DFT results

Calculations on NaBaAl4O6N in #33 with DFT-PBEsol yield a binding energy of a hydrogen-like donor of 66.41 meV, an orbital radius of a hydrogen-like donor of 10.5 Å and a static permittivity that screens a point charge of 10.7.

Measurements on UO2Cl2 (Pnma) find a volume of 20.99 Å³/atom (diffraction). Calculations on UO2Cl2 in Pnma with DFT (r2SCAN) yield a volume of 21.6 Å³ per atom.

Calculations on Ti2Au2C in P-3m1 (face: (0 0 1)) with r2SCAN, with faces that a learned potential relaxed and DFT didn't yield a formation energy of a 5 nm particle, from slabs that a learned potential relaxed and DFT didn't of -0.439 eV per atom.

Calculations on Be-doped GaP (10^18.25 cm⁻³) grown at 850 °C with an anion share of 0.7 with VASP (PBEsol) yield a log10 of the holes per cm³ of 18.15, an acceptor level of 0.0392 eV, a log10 of the compensating charge per cm³ of 13.79 and a supersaturation of -0.724 eV.

Calculations on LaCuAs2 in C2/m with DFT (r2SCAN) yield a density of 6.96 g/cm³, an energy above competing phases of -22 meV/atom, a cohesive energy of 4.39 eV/atom and a states at Fermi level of 0.19 per eV per atom.

With DFT (r2SCAN), we obtain for ordered Ga0.9375Al0.0625O2H in #6 a formation energy of -1.77 eV per atom.

Experimentally, Na3VO4 (cubic) has a density of 2.722 g/cm³. With DFT (r2SCAN), we obtain for Na3VO4 (sodium orthovanadate) in #114 a density of 2.98 g/cm³, an energy above competing phases of 42 meV/atom and a cohesive energy of 4.71 eV/atom.

Calculations on intermetallic DyCoGa5 in #123 with DFT (r2SCAN) yield a volume of 16.8 Å³ per atom.

With r2SCAN+rVV10, we obtain for Li4UO5 in I4/m a magnetic moment of 0.00 μB per atom.

With r2SCAN+rVV10, we obtain for BaInGeH in #186 a magnetic moment of 0.00 μB per atom.

Calculations on HO–Si(NH)–O–Si–OCH3 dimers at +1.5% strain with DFT-PBE yield a strain and crowding energy of 0.36 eV per dimer and an ionisation energy of 4.53 eV.

In the lab, PdCu3 (P4/mmm) shows a volume of 12.50 Å³/atom (diffraction). With DFT-PBE, we obtain for intermetallic PdCu3 in #225 a volume of 12.9 Å³ per atom.

Calculations on the copper cadmium oxide Cu2CdO4 in #70 with DFT (r2SCAN) yield a volume of 12.4 Å³ per atom.

With DFT (r2SCAN), we obtain for the (112) surface of calcium dysprosium silicide CaDySi in #62 a work function of 3.08 eV.

With the study of doping limits (r2SCAN, against HSE06's band edges), we obtain for gahnite (zinc aluminate) a p-type doping limit above the valence-band top of 1.80 eV and a n-type doping limit below the conduction-band bottom of 0.60 eV.

With HSE06 (with PBE's spin-orbit coupling added), we obtain for LiCu2I3 in Imm2 (gap: HSE06, wavelength: 589, thickness: 500) a calculated excess of the least direct gap over the band gap with spin-orbit coupling of 0.00 eV.

In the lab, CaIn2O4 (orthorhombic, Pnma) shows a band gap of 3.88 eV (powder, diffuse reflectance). With G0W0 with the Bethe-Salpeter equation (from r2SCAN), we obtain for CaIn2O4 in Fd-3m a calculated optical gap by G0W0 and the Bethe-Salpeter equation of 3.69 eV, an energy of the lowest direct exciton by G0W0 and the Bethe-Salpeter equation of 3.69 eV and a calculated binding energy of the exciton that the optical gap counts of 0.30 eV.

Calculations on the lanthanum rhodium silicide LaRhSi in #129 with DFT (r2SCAN) yield a density of 6.79 g/cm³, a cohesive energy of 5.68 eV/atom and a states at Fermi level of 0.176 per eV per atom.

Calculations on Zn-doped GaSb (10^19.3 cm⁻³) grown at 525 °C with an anion share of 0.5 with our DFT code (r2SCAN) yield a log10 of the holes per cm³ of 19.30, an acceptor level of 0.0106 eV and a supersaturation of -0.638 eV.

With DFT (r2SCAN), we obtain for intermetallic IrZnGa in #62 a density of 12.82 g/cm³, an energy above competing phases of 65 meV/atom, a cohesive energy of 4.16 eV/atom and a states at Fermi level of 0.30 per eV per atom.

Calculations on the (111) surface of potarite (PdHg) in #123 with DFT-PBE yield a surface energy of 0.84 J/m².

With DFT (r2SCAN), we obtain for Co2Ni3Al4 in P-31m a formation energy of -0.54 eV per atom.

Calculations on Li3PO4 (lithium phosphate) in #186 with r2SCAN+rVV10 yield a bulk modulus of 78 GPa, a shear modulus of 42 GPa and a Young's modulus of 107 GPa.

Calculations on MgO: MgO with 2 B and 1 H added, and 3 Mg removed, in charge state −2, structure 6b61ee with our DFT code (PBEsol) yield an energy from the start of 1.43 eV.